Simulation summary

Calculations on YScN2 (C2) with DFT-r2SCAN yield a V/N of 13.1 Å3/atom.

With DFT-HSE06, we obtain for AgAl3 (P63/mmc) a formation enthalpy of 0.21 eV atom⁻¹.

Calculations on Pb3Sb2O8 (C2/m) (+3% biaxial strain in the (001) plane) with DFT (LDA) yield a harmonic mean of the directional hole effective masses of 1.408 m_e.

Calculations on Al5GaNP3As2 (Pm) with DFT-HSE06 yield a calculated lowest direct band-gap energy E_dir of 0.864 eV.

With DFT-PBEsol, we obtain for RuO2 (C2/m) ((001) plane strained biaxially by -0.5%) a V/N of 11.0 Å3/atom. In experiments on unstrained RuO2 (P42/mnm), the volume is 10.45 Å³/atom (diffraction).

Calculations on C2H6Cl5TaTe (Cmc21) with HSE06+D3(BJ) (remark: doubtful: the result may have an error that comes from the set-up or the analysis) yield a harmonic mean of the directional hole effective masses of 1.997 m_e.

With DFT-r2SCAN, we obtain for Co3Ir2Si5 (C2/m) a formation enthalpy of -0.31 eV atom⁻¹.

With DFT-HSE06, we obtain for SrPdBr6 (R-3) an elastic stiffness constant C33 of 37.70 GPa, an elastic stiffness constant C44 of 11.25 GPa, a ν (Hill average) of 0.317, a speed of sound (longitudinal, polycrystalline) of 2.621 km s⁻¹, a S-wave velocity of the polycrystalline material of 1.358 km s⁻¹ and an elastic Debye temperature θ_D of 143.7 K.

Calculations on NiNb (Pm-3m) with PET-OMat-S (machine-learned potential) yield a V/N of 14.6 Å3/atom.

Calculations on WSSe (P3m1) (P3m1 order with 33% unlike pairs) with PET-MAD-S 1.6+D3(BJ) (machine-learned potential) yield a formation enthalpy of -0.81 eV atom⁻¹.

Calculations on ZrPt5Co2 (I4/mmm) (spin-polarized, FM) with DFT-PBEsol yield an electronic density of states near the Fermi level (within about 0.4 eV) of 0.926 states/eV per atom, a spin polarization near the Fermi level of -47.14 % and a highest spin magnetic moment among all atomic sites of 1.929 Bohr magnetons.

With DFT-PBEsol, we obtain for EuI3O9 (P21/c) an isotropic shear modulus μ (Hill approximation) of 26.33 GPa, a Young's modulus (Voigt–Reuss–Hill average) of 65.87 GPa, a highest spin magnetic moment among all atomic sites of 6.078 Bohr magnetons, a ν (Hill average) of 0.251, a speed of sound (longitudinal, polycrystalline) of 3.646 km s⁻¹ and a S-wave velocity of the polycrystalline material of 2.103 km s⁻¹.

With DFT-PBEsol, we obtain for ordered Cs0.5Na0.5Br (P4/nmm) (+1.5% (001) biaxial strain, out-of-plane dimension fixed) a calculated lowest direct band-gap energy E_dir of 4.035 eV.

Calculations on Li2CdSiS2Te2 (C2) (lattice fixed to that of Li2ZnSiS2Te2) with DFT-PBEsol yield an avg. NN distance r_NN of 2.329 Å and an average distance from the Cd site to its 4 nearest neighbors of 2.629 Å.

Calculations on NbMo2Se4Te2 (P3m1) with DFT-HSE06 yield an electronic density of states near the Fermi level (within about 0.2 eV) of 0.320 states/eV per atom.

With GLLB-SC, we obtain for cubic CaSiO3 perovskite (Pm-3m) (remark: doubtful) a harmonic mean of the directional hole effective masses of 1.883 m_e.